trigonal Cs<sub>3</sub>BiSbBr<sub>9</sub> (space group No. 156), +1.2% uniaxial strain along [1-100] by DFT (PBE) -> mean atomic volume 41.8 Å^3/atom
monoclinic HfZrIrP (space group No. 6) by TPSS -> density of states N(E) averaged over approximately E<sub>F</sub> ± 0.2 eV 0.646 states/eV per atom
Sr2SbCl (space group P3m1) by DFT (r2SCAN) (remark: doubtful) -> hole effective mass (harmonic mean over directions) 0.988 mₑ
Ga3InO6 (space group Cm) by HSE06@PBE -> computed band gap E<sub>g</sub> 3.33 eV; vs experiment: In0.5Ga1.5O3 (alloy, monoclinic beta-Ga2O3 type (dominant), C2/m): band gap = 4.55 eV (film)
ThFe4Al8 (space group I4/mmm) by DFT (PBEsol) -> wavenumber of the lowest-lying optical phonon at the Brillouin zone centre (negative if imaginary) 107.1 cm-1
orthorhombic CoP by DFT (PBEsol) -> density of states N(E) averaged over approximately E<sub>F</sub> ± 0.2 eV 0.516 states/eV per atom
rhombohedral ordered Ga<sub>0.5</sub>Al<sub>1.5</sub>O<sub>3</sub> (space group No. 146), -1.5% biaxial strain in the (0001) plane by MACE-MPA-0 (machine-learned potential) (remark: without LO-TO splitting) -> ω<sub>max</sub>(Γ) 730 cm-1
tetragonal Hf<sub>2</sub>GeSiO<sub>8</sub> (space group No. 82) by DFT (PBE) -> mean atomic volume 10.2 Å^3/atom
YSc2In2N5 (space group R-3m) by DFT (PBEsol) -> hole effective mass (harmonic mean over directions) 0.413 mₑ
BaNaAl8 (space group Cmmm) by PET-OMAD-S (machine-learned potential) -> compression modulus 48 GPa
tetragonal Sr<sub>2</sub>ZrRuO<sub>6</sub> (space group No. 87), -2% uniaxial strain along [001] by DFT (PBE) -> average transverse strain 0.551 %
trigonal LaLuO<sub>3</sub> (space group No. 156) by DFT (PBEsol) -> static k value 21.2; vs experiment: LaLuO3 (perovskite, Pnma): static permittivity = 22 (single crystal)
trigonal ordered Mg<sub>0.5</sub>Zn<sub>0.5</sub>O (space group No. 156), +0.8% biaxial strain in the (0001) plane by DFT (PBE) -> wavenumber of the lowest-lying optical phonon at the Brillouin zone centre (negative if imaginary) 134.7 cm-1, average ε<sub>∞</sub> 3.786
Rb2NiTe2 (space group Immm), -1% uniaxial strain along [010] by DFT (PBE) -> E<sub>strained</sub> − E<sub>unstrained</sub> 0.299 meV/atom, uniaxial normal stress (compression negative) -0.275 GPa
rhombohedral MnZrO<sub>3</sub> (space group No. 148) by DFT (PBEsol) (remark: doubtful) -> CBM effective mass 2.34 mₑ
tetragonal Ru<sub>4</sub>Pt<sub>2</sub>NiAl<sub>7</sub> (space group No. 99), at 2 GPa by DFT (PBEsol) -> density of states N(E) averaged over approximately E<sub>F</sub> ± 0.4 eV 0.442 states/eV per atom
InGa3Se3S (space group P3m1), -1.2% biaxial strain in the (0001) plane by PBE+D3(BJ) -> strain along the (0001) plane normal 0.638 %
monoclinic ordered GeS<sub>0.25</sub>Se<sub>0.75</sub> (space group No. 6), +3.6% uniaxial strain along [100], other dimensions held by rVV10 -> average nearest-neighbor distance ⟨d<sub>NN</sub>⟩ 2.572 angstrom, shortest Se nearest-neighbour distance 2.621 angstrom, longest center-to-vertex distance in the Se coordination polyhedron 2.636 angstrom
tetragonal VO<sub>2</sub> (space group No. 139), +2% uniaxial strain along [001] by DFT (PBEsol) -> average transverse strain -1.013 %
Ga3AlSb4 (space group P3m1) by DFT (PBE) (remark: doubtful) -> G<sub>VRH</sub> 24.59 GPa, modulus of elasticity (Hill average) 62.44 GPa, elastic constant C<sub>11</sub> 80.24 GPa, elastic constant C<sub>12</sub> 35.76 GPa, elastic constant C<sub>13</sub> 18.75 GPa, elastic constant C<sub>33</sub> 99.19 GPa
monoclinic ScAlO<sub>3</sub> (space group No. 8), -2.4% uniaxial strain along [100] by DFT (r2SCAN) (remark: doubtful) -> hole effective mass (harmonic mean over directions) 1.536 mₑ
Mg2LaNi9 (space group R-3m), -1% biaxial strain in the (0001) plane by PET-OMat-S (machine-learned potential) -> E<sub>strained</sub> − E<sub>unstrained</sub> 2.053 meV/atom, direction-averaged in-plane stress σ<sub>ip</sub> (positive for tension) -2.452 GPa
L11 CuPt (space group R-3m) by DFT (PBEsol) (remark: doubtful) -> density of states N(E) averaged over approximately E<sub>F</sub> ± 0.2 eV 0.416 states/eV per atom
antifluorite Li<sub>2</sub>S by PBE0 -> computed band gap E<sub>g</sub> 5.40 eV